First-principles data

- ordered Mg0.5Zn0.5O(010) surface in Cm, 6.6 Å slab: DFT (LDA) calculated band gap 2.27 eV; vs observed: Mg0.5Zn0.5O (alloy, P63mc): band gap 4.5 eV (film)
- GaBNP(11-20) surface in R3m, 9.6 Å slab: HSE06@PBE calculated band gap 1.77 eV
- TaNiAl2(100) surface in I-4m2, 3.7 Å slab: WC calculated band gap 0.00 eV
- ScVAs2Br2 in Pm: DFT (LDA) calculated band gap 0.55 eV